First-principles data

Within HSE06@PBE, BrIn2P (100) (#31) (6.2 Å film) is found to have a computed smallest direct gap of 0.645 eV.

The (11-20) surface of CdZnO2 (P3m1) (10.1 Å film) was studied in rev-vdW-DF2, where its computed smallest direct gap equals 0.635 eV.

MgO (110) (13.4 Å film) was studied in HSE06@PBE, where its computed smallest direct gap equals 3.729 eV. Measurements on bulk MgO (Fm-3m) find a band gap of 7.8 eV.

Within HSE06@PBE, ordered Cd0.5Mg0.5S0.5Se0.5 (11-20) (#160) (4.2 Å film) is found to have a computed smallest direct gap of 3.538 eV.

Within GGA-PBE, rutile O2Sn (remark: doubtful) is found to have a computed smallest direct gap of 0.792 eV. Experimentally, O2Sn (P42/mnm) has a band gap of 3.6 eV (300 K, optical).

Within HSE06@PBE, a sheet of 3R-S2W (1 layer) is found to have a computed smallest direct gap of 2.472 eV. In experiments on bulk S2W (3R, R3m), the smallest direct gap is 2.06 eV (77 K, A exciton transition energy, exciton binding not added).

Within r2SCAN+D3(BJ), a sheet of ordered In0.5Ga0.5Se0.5Te0.5 (#160) (2 layers) is found to have a computed smallest direct gap of 1.489 eV.

Within HSE06 hybrid DFT, ordered Ge0.75Si0.25 (11-20) (#156) (8.0 Å film, hydrogen-capped) is found to have a computed smallest direct gap of 2.365 eV.